At the DFT-r2SCAN level, the (11-20) surface of Sn2KAsBr2 (space group P-6m2, no. 187) (4.2 Å film) shows a surface energy of 0.18 J/m2.

According to AM05, the (11-20) surface of α-lithium aluminium oxide (space group R-3m, no. 166) (14.0 Å film) (remark: doubtful: it includes the strain energy of another functional's geometry) has a surface energy of 2.07 J/m2.

At the PBE0@PBE level, the (001) surface of scheelite-type silver(I) perrhenate (8.7 Å film) shows an electron affinity of 4.43 eV.

According to DFT (LDA), Cu4ScY3 (space group Im-3m, no. 229) has a density of states within about 0.4 eV of the Fermi level of 0.722 states/eV per atom.

According to rev-vdW-DF2, CdI2-type anhydrous magnesium chloride has a mean electron effective mass of 0.37 m_e.

At the DFT-PBEsol level, a two-dimensional (2D) nanosheet of SrBa3F4I4 (remark: doubtful: the cell and its end members may not have kept one structure) shows an energy of mixing from SrFI and BaFI as such sheets of 6.924 meV/atom.

At the DFT-r2SCAN level, Nb substituting for Cr in CrC (space group Fm-3m) (1 in 16) shows a density of states within about 0.4 eV of the Fermi level of 0.438 states/eV per atom, a spin polarisation near the Fermi level of 64.29 %, a net spin moment of the cell of 28.79 μB and a largest spin moment on one atom of 2.238 μB.

At the DFT-PBEsol level, the (100) surface of TiNbSi2 (space group Immm) (5.4 Å film) shows a work function of 4.16 eV.

At the DFT-PBEsol level, Cd2STe (space group P-4m2, no. 115) shows a shear modulus (Hill average) of 15.04 GPa, a Young's modulus (Hill average) of 41.01 GPa, an elastic constant C11 of 76.93 GPa, an elastic constant C12 of 30.61 GPa, an elastic constant C13 of 43.72 GPa and an elastic constant C33 of 60.61 GPa.

According to DFT-PBEsol, BAl3N4 (space group Pm, no. 6) has a formation energy of -1.28 eV/atom.

At the PW91 level, the (110) surface of Ni2GeSi (space group Pmm2, no. 25) (11.4 Å film) shows a work function of 4.70 eV.

At the DFT-PBEsol level, the (10-10) surface of ZrVC2 (space group R-3m) (3.6 Å film) shows a density of states within about 0.2 eV of the Fermi level of 0.398 states/eV per atom.

According to HSEsol, In2Ga2AlAs5 (space group R3m) has a computed smallest direct gap of 0.489 eV.

At the vdW-DF level, SnHfSi2O8 (space group P1, no. 1) shows a mean electron effective mass of 0.98 m_e.

According to DFT-PBE, the (11-20) surface of VHfN2 (space group P-6m2, no. 187) (7.4 Å film) has a mean distance to the nearest neighbour of 2.041 Å, a distance between the film's outermost nuclei of 6.077 Å and a shortest distance between two atoms of 1.909 Å.

Experimentally, the (110) surface of InP (F-43m) has an ionisation energy of 5.69 eV ((110) face, photoelectric threshold). According to PBEsol+D3(BJ), the (110) surface of ZB indium monophosphide (16.6 Å film) has an ionization energy of 5.18 eV.